Simulation summary

| formula | space group | case | functional | volume [Å³ per atom] | measured |
|---|---|---|---|---|---|
| lanthanum iron molybdenum carbide (LaFeMoC₂) | I4̄m2, no. 119 | - | TM | 14 | - |
| MgCdSn2Bi4 | I-4 | - | DFT (LDA) | 36 | - |
| zinc-blende InSb | - | +3.6% uniaxial strain along [110] | PET-MAD-S 1.6 (machine-learned potential) | 35 | unstrained InSb (F-43m): volume 33.98 Å³/atom (diffraction) |
| zirconium copper arsenide (Zr₂CuAs₄) | P4̄m2, no. 115 | - | HSE12s+SOC | 18 | - |